Simulation summary

Hf2Ti3C5 (space group R-3m) (-0.5% biaxial strain in the (0001) plane) was studied in GGA-PBE, where its density of states within about 0.2 eV of the Fermi energy equals 0.155 states/eV per atom, its strain energy E_s equals 0.934 meV atom⁻¹ and its average in-plane stress (tensile positive) equals -2.667 GPa.

Ga2AlSb3 (space group P63mc) was studied in PET-OMat-S (machine-learned potential), where its ΔH_f equals -0.14 eV per atom.

Within PW91, orthorhombic TaVO₄ (space group Cmmm) is found to have an average volume per atom of 11.2 Å³ per atom.

tetragonal CuMg₄O₅ (space group I4/mmm) was studied in GGA-PBEsol, where its ΔH_f equals -2.35 eV per atom.

Within GGA-PBEsol, TiCoCuNi (space group P4mm) is found to have a calculated density of 8.050 g/cm^3, a mean nearest-neighbour (NN) spacing of 2.434 angstrom, a unit-cell parameter a of 3.033 angstrom, a cell parameter along the c axis of 5.134 angstrom and an average of the 13 shortest interatomic distances from the Ni site of 2.624 angstrom.

Within GGA-PBE, tetragonal NiLa₂SiO₆ (space group P4/mmm) is found to have an average volume per atom of 11.2 Å³ per atom.

Experimentally, CrYO4 (I41/amd) has a volume of 13.17 Å³/atom (diffraction). scheelite-type CrYO₄ was studied in GGA-PBE, where its average volume per atom equals 12.0 Å³ per atom.

Within DFT-LDA, trigonal Re₄S₃Se₅ (space group P3m1) is found to have a density of states within about 0.4 eV of the Fermi energy of 0.673 states/eV per atom.

hexagonal Ni₃Mn₃SbP₂ (space group P6̄) (using the Mn₃Ni₃AsP₂ cell parameters) was studied in GGA-PBEsol, where its density of states within about 0.2 eV of the Fermi energy equals 0.626 states/eV per atom, its DOS spin polarization near E_F equals -62.50 % and its max. atomic spin moment m_s equals 2.260 μ_B.

Within GGA-PBEsol, cubic Si₈Ge₇C (space group F4̄3m) is found to have a unit-cell parameter a of 10.82 angstrom, a calculated density of 3.905 g/cm^3 and a mean nearest-neighbour (NN) spacing of 2.262 angstrom.

hexagonal Nb₅C₆ (space group P6₃/mcm) (+1.8% shear, axes [112̄0] and [0001]) was studied in r²SCAN, where its density of states within about 0.4 eV of the Fermi energy equals 0.318 states/eV per atom, its strain energy E_s equals 1.580 meV atom⁻¹ and its shear stress component equals 2.345 GPa.

hexagonal AlScLa₂O₆ (space group P6̄m2) was studied in GGA-PBEsol, where its CBM effective mass equals 0.99 m0.

wurtzite ZnO (space group P6₃mc) was studied in PW91, where its energy difference ΔE with respect to the P42/mnm phase equals -24.01 meV atom⁻¹.

trigonal ZnCoOS (space group P3m1) (biaxial ε_∥ = -2.4%, (0001) plane) was studied in GGA-PBEsol, where its magnetic moment per atom equals 0.72 Bohr magnetons per atom.

Within GGA-PBEsol, KSr2AsI2 (space group P-6m2) is found to have a harmonic mean of the directional hole effective masses of 1.059 m0, a Hill-averaged shear modulus G_H of 13.29 GPa, an E_Hill of 33.59 GPa, an elastic stiffness constant C11 of 41.11 GPa and an elastic stiffness constant C12 of 18.74 GPa.

cubic WCuKCl₆ (space group F4̄3m) was studied in WC, where its average volume per atom equals 23.1 Å³ per atom.

BiSeI (space group Pnma) was studied in PBE+D3(BJ), where its maximum first-shell bond length around bismuth equals 2.863 angstrom.

tetragonal Hf₂GeSiO₈ (space group I4̄) (+1.5% uniaxial deformation along [100]) was studied in GGA-PBEsol, where its average volume per atom equals 10.0 Å³ per atom.

Within vdW-DF, hexagonal MoWSe₄ (space group P6̄m2) (biaxial ε_∥ = -1.6%, (0001) plane) is found to have a harmonic mean of the directional hole effective masses of 0.986 m0.

Measurements on Si2N2O (Cmc21) find a = 8.872, b = 5.492, c = 4.849 Å (diffraction, on the paper's own axes). Measurements on unstrained Si2N2O (Cmc21) find a density of 2.8 g/cm³ (theoretical (fully dense) density). Within GGA-PBEsol, Si2N2O (space group Cmc21) (+1.2% biaxial strain in the (010) plane) is found to have a unit-cell parameter a of 9.038 angstrom, a b of 5.489 angstrom, a cell parameter along the c axis of 4.926 angstrom, a calculated density of 2.723 g/cm^3, a mean nearest-neighbour (NN) spacing of 1.678 angstrom and a d_min(O–first shell) of 1.639 angstrom.

rhombohedral MoV₂TaO₆ (space group R3) (-0.5% uniaxial deformation along [0001]) was studied in GGA-PBE, where its average volume per atom equals 10.6 Å³ per atom.

Within PBE+D3(BJ), orthorhombic AlOI (space group Pmmn) is found to have a lowest zone-center optical phonon frequency (negative if imaginary) of 49.80 1/cm, an average high-frequency dielectric constant of 4.634 and a directionally averaged long-wavelength refractive index of 2.153.

Tl3AsSe3 (space group R3m) (+2% biaxial strain in the (10-10) plane) was studied in WC, where its harmonic mean of the directional hole effective masses equals 0.519 m0, its strain energy E_s equals 2.411 meV atom⁻¹ and its average in-plane stress (tensile positive) equals 0.637 GPa.

Within AM05, orthorhombic Ni₂AuFe (space group Pmma) is found to have a magnetic moment per atom of 1.08 Bohr magnetons per atom.